compound; symmetry; system; functional; remark; result; measured
Hf₂GeSiO₈; #82; -; DFT (PBE); -; average electron effective mass 1.25 m₀; -
ZrHfS₄; #10; nanosheet, 2 layers; PET-OMAD-S+D3(BJ) (machine-learned potential); -; cleavage energy 0.71 J m-2; -
ferroelectric NbLiO₃; #161; (112̄0) surface, 5.2 Å film; MACE-MPA-0+D3(BJ) (machine-learned potential); -; surface energy σ 1.16 J m-2; -
Sn2Si4C5Ge; Pm; neutral C-on-Sn antisite (4-fold site), 24-atom cell; r2SCAN meta-GGA; -; "mean outward relaxation of the nearest neighbours around the defect -0.062 angstrom; largest displacement of a host atom 0.503 angstrom"; -
AlSc₄N₅; #139; (110) surface, 6.6 Å film; DFT (PBEsol); -; "mean nearest-neighbour distance 2.109 angstrom; slab thickness d between the centres of the outermost atoms 4.398 angstrom; smallest interatomic separation 1.941 angstrom"; -
3R-AlCuO₂; -; germanium on the aluminum site, 1 in 7; PET-OMat-S (machine-learned potential); -; ΔE_sub 5.04 eV; -
TiHf₃O₈; #121; -; HSE06 hybrid DFT; doubtful: it includes the strain energy of another functional's geometry; mixing energy relative to HfO₂ and TiO₂ in the P42/nmc structure -31.62 meV atom⁻¹; -
CuSn4AuBi4; C2; -; DFT (PBE); -; volume per atom 27.9 Å³ per atom; -
VCrCl6; -; sheet; HSE06 hybrid DFT; -; maximum atom-resolved spin moment 3.000 μB; -
InCuO₂; #156; (112̄0) surface, 8.6 Å film; revPBE+D3(BJ); -; electronic DOS in a window of about ±0.2 eV centered on the Fermi energy 0.579 states/eV per atom; -
Li₄SiO₄; #2; neutral vacant oxygen site (site 3 of 4), 54-atom cell; DFT (PBE); -; largest displacement of a host atom 0.158 angstrom; -
2H-WSSe; -; nanosheet, 2 layers; WC; -; calculated smallest direct gap 1.105 eV; WSSe (alloy, P63/mmc): optical gap = 1.77 eV (1 layer, micro-photoluminescence peak)
CaLi2; -; (10-10) film, about 11 Å thick, with Sr for the outermost Ca; DFT (PBE); -; work function 2.49 eV; -
CdCl₂; -; neutral vacant cadmium site in a sheet, 36-atom cell; DFT (PBE); -; "out-of-plane distance between the outermost atoms 2.973 angstrom; mean outward relaxation of the nearest neighbours around the defect 0.143 angstrom; largest displacement of a host atom 0.147 angstrom"; -
Mg₃As₂; #137; neutral vacant arsenic site (site 2 of 3), 40-atom cell, Mg-rich; AM05; doubtful: it includes the strain energy of another functional's geometry; formation energy 1.73 eV; -
BiTlTe₂; #166; (101̄0) surface, 7.9 Å film; DFT (PBE); -; surface energy σ 0.27 J m-2; -
Zn₄S₃Se; #156; (112̄0) surface, 3.8 Å film; HSE06 hybrid DFT; -; calculated smallest direct gap 4.173 eV; -
Cu₇InO₄; #10; neutral hydrogen interstitial, 24-atom cell; DFT (PBE); -; largest displacement of a host atom 1.201 angstrom; -
AlIn₂ScN₄; #8; -; DFT (PBEsol); -; "Voigt–Reuss–Hill shear modulus 56.68 GPa; Young's modulus E in the Hill approximation 151.1 GPa; Voigt-Reuss-Hill Poisson ratio ν_VRH 0.333; aggregate compressional wave velocity VP 6.473 km s⁻¹; isotropic aggregate VS 3.242 km s⁻¹"; -
PbGe; #216; (110) surface, 6.8 Å film; PET-OMAD-S (machine-learned potential); -; surface energy σ 0.55 J m-2; -
Li₄NCl; #166; (112̄0) surface, 5.4 Å film; revPBE; -; surface energy σ 0.47 J m-2; -
Ni3Ge2; P-6m2; -; DFT (PBEsol); -; volume per atom 12.6 Å³ per atom; -
fcc Ni; -; (111) surface, 4.1 Å film; DFT-LDA; -; net spin moment 0.70 μ_B/atom; -
Hf2Ta2VC5; R3m; N substituting for C (site 4 of 5), 6.67% N; DFT (PBE); -; electronic DOS in a window of about ±0.4 eV centered on the Fermi energy 0.303 states/eV per atom; -